DFT results

## orthorhombic CH3PbNO (Pnma, no. 62)
r2SCAN+rVV10 results
heat of formation: 0.0 eV atom⁻¹

## ReLi<sub>2</sub>I<sub>6</sub> (P-31m)
LDA results
remark: not the ground state; doubtful: it includes the strain energy of another functional's geometry
heat of formation: -0.8 eV atom⁻¹

## RhSrF<sub>6</sub> (R-3m)
SevenNet-0 (machine-learned potential) results
heat of formation: -2.4 eV atom⁻¹

## IrZnCl<sub>6</sub> (R-3)
vdW-DF-C09 results
remark: doubtful: it includes the strain energy of another functional's geometry
heat of formation: -0.9 eV atom⁻¹

## Sr4In2Zn6Sn3Ge5 (Fmm2)
PET-MAD-S 1.6 (machine-learned potential) results
heat of formation: -0.4 eV atom⁻¹

## HgPb<sub>2</sub>SeTe<sub>2</sub> (Imm2)
r2SCAN+SOC results
heat of formation: -0.3 eV atom⁻¹

## Ge<sub>4</sub>SSe<sub>2</sub>Te (I-42m)
PBEsol results
heat of formation: 0.1 eV atom⁻¹

## Cr<sub>2</sub>Ti<sub>3</sub>C<sub>2</sub>N<sub>3</sub> (I4mm)
PET-OMat-S (machine-learned potential) results
heat of formation: -0.9 eV atom⁻¹

## Co<sub>3</sub>Sb (Pm-3m)
MS-PBEl results
heat of formation: 0.0 eV atom⁻¹

## TiPtSe2Te2 (Cm)
r2SCAN+rVV10 results
heat of formation: -0.7 eV atom⁻¹

## SbBSe (R-3m)
HSE06 results
remark: doubtful: it includes the strain energy of another functional's geometry
heat of formation: 0.5 eV atom⁻¹

## SrCa2Ga4 (Immm)
r2SCAN-L results
heat of formation: -0.5 eV atom⁻¹

## Pt<sub>3</sub>NiSe<sub>4</sub> (Fmmm)
HSE06 results
remark: doubtful: it includes the strain energy of another functional's geometry
heat of formation: -0.5 eV atom⁻¹

## Mg3Y3Au2Cu (P-62m)
BEEF-vdW results
remark: doubtful: it includes the strain energy of another functional's geometry
heat of formation: -0.5 eV atom⁻¹

## TiS2 (C2/m)
LDA results
remark: doubtful: it includes the strain energy of another functional's geometry
heat of formation: -1.7 eV atom⁻¹
measured: TiS2 (P-3m1): formation enthalpy -407 kJ/mol (powder, thermochemical tables of Kubaschewski et al.)

## InB<sub>6</sub>As<sub>7</sub> (R3)
SCAN results
heat of formation: 0.0 eV atom⁻¹

## UCu5 (F-43m)
r2SCAN-L results
heat of formation: 0.1 eV atom⁻¹

## ScS<sub>2</sub> (P2<sub>1</sub>/c)
LDA results
remark: doubtful: it includes the strain energy of another functional's geometry
heat of formation: -1.7 eV atom⁻¹

## IrCo2RuSi4 (Pmmm)
r2SCAN results
heat of formation: -0.3 eV atom⁻¹

## orthorhombic CsRbMgI4 (Cmmm)
r2SCAN results
heat of formation: -1.7 eV atom⁻¹

## In<sub>2</sub>LiAgTe<sub>4</sub> (I-4)
AM05 results
remark: doubtful: it includes the strain energy of another functional's geometry
heat of formation: -0.4 eV atom⁻¹

## ZnCoZr<sub>2</sub> (P4/mmm)
PET-OMat-S (machine-learned potential) results
remark: not the ground state
heat of formation: -0.3 eV atom⁻¹

## Bi<sub>2</sub>Sn<sub>2</sub>Ca (P6<sub>3</sub>/mmc)
HSE06 results
heat of formation: -0.2 eV atom⁻¹

## Hf<sub>3</sub>ScC<sub>2</sub>Te<sub>2</sub> (P-3m1), P-3m1 order with 17% unlike pairs
rMS-RPBEl results
remark: doubtful: it includes the strain energy of another functional's geometry
heat of formation: -0.9 eV atom⁻¹

## FePt3B4 (Pmm2)
r2SCAN results
remark: doubtful: it includes the strain energy of another functional's geometry
heat of formation: 0.1 eV atom⁻¹

## Mo<sub>2</sub>ZrSe<sub>2</sub>Te<sub>4</sub> (P3m1)
r2SCAN+rVV10 results
heat of formation: -0.7 eV atom⁻¹

## zinc-blende hafnium mononitride
r2SCAN results
heat of formation: -1.6 eV atom⁻¹
measured: HfN (Fm-3m): formation enthalpy -374 kJ/mol (298 K)

## CoMn<sub>7</sub> (R-3m)
PBEsol results
heat of formation: 0.1 eV atom⁻¹

## RhBaO<sub>6</sub>Cl (P312)
AM05 results
remark: doubtful: it includes the strain energy of another functional's geometry
heat of formation: -0.7 eV atom⁻¹

## Bi<sub>7</sub>SnCu<sub>4</sub>Ni<sub>2</sub> (Pm)
PBEsol results
heat of formation: 0.1 eV atom⁻¹

## Mg<sub>6</sub>Ba<sub>5</sub> (P-6m2)
r2SCAN results
heat of formation: -0.1 eV atom⁻¹

## PtSnZrS<sub>6</sub> (P3m1)
LDA results
remark: doubtful: it includes the strain energy of another functional's geometry
heat of formation: -0.9 eV atom⁻¹